First-principles data

Formula & Space group & System & Method & Remark & Result & measured \\
\hline
trigonal PdAuAg2 & P-3m1 & - & MACE-MPA-0 (machine-learned potential) & doubtful: the cell is unstable against strain in DFT & elastic stiffness coefficient c11 67.31 GPa; elastic stiffness coefficient c12 86.54 GPa; elastic stiffness coefficient c13 60.78 GPa; elastic stiffness coefficient c33 153.1 GPa; elastic stiffness coefficient c44 31.85 GPa & - \\
cubic IrAg7 & Fm-3m & external pressure of 9 GPa & PBEsol & - & V/N 15.3 Å^3/atom & - \\
tetragonal Co5PtCu & I4mm & - & r2SCAN & - & net magnetization 1.41 μ_B/atom & - \\
tetragonal AgCu2Cl4 & P-42m & external pressure of 1 GPa & r2SCAN & - & relative change in volume ΔV/V_0 -3.642 % & - \\
trigonal Zr3Si5C8 & P3m1 & - & PET-OMat-S (machine-learned potential) & - & E_form -0.03 eV per atom & - \\
tetragonal Cr5Ir & P4/mmm & same cell size and shape as Co5Ir & r2SCAN & - & density of electronic states g(E) within roughly 0.2 eV on either side of the Fermi level 1.139 states/eV per atom & - \\
hexagonal VCo3 & P63/mmc & +3% biaxial (0001) strain at constant perpendicular cell length & HSE06 & - & theoretical E_g 0.00 eV & - \\
orthorhombic Cu2ZnSnS2Se2 & Fmm2 & - & r2SCAN & doubtful: the gap is so narrow that the bands may be crossed or inverted & theoretical E_g 0.14 eV & - \\
rhombohedral Sn2SiGe2 & R3m & +2.4% biaxial (0001) strain at constant perpendicular cell length & BLYP & - & density of electronic states g(E) within roughly 0.2 eV on either side of the Fermi level 0.081 states/eV per atom & - \\
trigonal BaMgAg2V2O8 & P-3 & [0001] axis strained uniaxially by -1.6% & PBE0 & - & theoretical smallest direct gap 5.436 eV & - \\
tetragonal ScMnPt2 & P4/mmm & -3.6% biaxial (001) strain at constant perpendicular cell length & r2SCAN & - & net magnetization 0.97 μ_B/atom & - \\
tetragonal Cs2AgBr7 & I4/mmm & same cell size and shape as Rb2AgBr7 & HSE06 & - & theoretical smallest direct gap 1.312 eV; directionally averaged hole effective mass (harmonic mean) 0.564 m₀ & - \\
Ag2HgSiSe3Te & Cm & - & PBEsol & - & E_form -0.18 eV per atom & - \\
rhombohedral KB2SbO6 & R-3 & - & PBEsol & - & lowest zone-centre optic mode frequency (negative when imaginary) 116.4 cm^-1; average electronic part of the relative permittivity 2.953; n_∞ (orientational average) 1.718; birefringence (n_e − n_o) -0.226 & - \\
rhombohedral In2Ga2BAs5 & R3m & -4.5% biaxial (0001) strain at constant perpendicular cell length & r2SCAN & - & average nearest-neighbour interatomic distance 2.326 Å; minimum distance from As to its nearest neighbors 2.033 Å; maximum first-shell bond length around arsenic 2.582 Å & - \\
tetragonal Ba2AgCuTe2F2 & P-4m2 & - & PBEsol & - & average electron effective mass 0.33 m₀ & - \\
K3AlP2 & C2/c & - & LMBJ & - & average electron effective mass 0.51 m₀ & - \\
monoclinic Sr3Ga2As4 & C2/c & (100) biaxial strain, ε = -1.6% & PET-OMAD-S+D3(BJ) (machine-learned potential) & - & energy relative to the unstrained structure 4.224 meV atom⁻¹; average of the two in-plane principal stresses (tension taken as positive) -1.730 GPa & - \\
tetragonal BaAg2As2 & I4/mmm & - & SevenNet-l3i5 (machine-learned potential) & - & V/N 24.3 Å^3/atom & volume = 23.02 Å³/atom (295 K, diffraction) \\
tetragonal ErIrSi3 & I4mm & [001] axis strained uniaxially by -0.8% & PBEsol & - & cell parameter a 4.146 Å; c 9.719 Å; crystal density 8.819 g/cm³; average nearest-neighbour interatomic distance 2.471 Å; minimum distance from Ir to its nearest neighbors 2.308 Å; maximum first-shell bond length around iridium 2.346 Å & - \\
Rh2Pd3 & R-3m & at 8 GPa & r2SCAN & - & cell parameter a 2.710 Å; c 33.03 Å; crystal density 12.45 g/cm³; average nearest-neighbour interatomic distance 2.667 Å; minimum distance from Rh to its nearest neighbors 2.611 Å; maximum first-shell bond length around rhodium 2.710 Å & - \\
monoclinic Ti4MoWSe2Te10 & Cm & [010] axis strained uniaxially by -3% & HSE06 & - & density of electronic states g(E) within roughly 0.4 eV on either side of the Fermi level 0.486 states/eV per atom & - \\
trigonal sodium hexafluoroiridate(IV) & P-31m & external pressure of 10 GPa & HISS & - & V/N 11.6 Å^3/atom & - \\
purple plague (AuAl2) & Fm-3m & +1.5% shear deformation between [001] and [110] & LDA & - & theoretical E_g 0.00 eV & unstrained AuAl2 (Fm-3m): band gap = 0 eV (a metal, no gap) \\
CuGaClBr3 & P1 & - & PBEsol+D3 & doubtful: it includes the strain energy of another functional's geometry & E_form -0.88 eV per atom & - \\
tetragonal ZrMoN2 & P4/mmm & - & optB88-vdW & - & V/N 11.3 Å^3/atom & - \\
orthorhombic Bi3Sb2Se & Immm & - & HSE06 & without LO-TO splitting & highest Γ-point phonon frequency 123 cm^-1 & - \\
alpha-Ta2C & P-3m1 & -4.5% biaxial strain in the (10-10) plane, other dimensions held & LDA & doubtful & ⟨v_F⟩ 3.904 10⁵ m/s & - \\
monoclinic BaMg2 & C2/c & - & PBEsol & - & theoretical E_g 0.00 eV & - \\
orthorhombic InAlS2Se & Cmc21 & (010) biaxial strain, ε = +1.5% & r²SCAN+D3(BJ) & - & theoretical E_g 1.92 eV & - \\
rhombohedral YSc3Ru6Ni2 & R3m & - & SOGGA11 & - & V/N 16.3 Å^3/atom & - \\
Sc3Hf2N4 & R-3m & +1% uniaxial strain along [0001] & r²SCAN+D3(BJ)-ATM & - & density of electronic states g(E) within roughly 0.2 eV on either side of the Fermi level 0.313 states/eV per atom; energy relative to the unstrained structure 1.249 meV atom⁻¹; uniaxial normal stress (compression negative) 3.006 GPa & - \\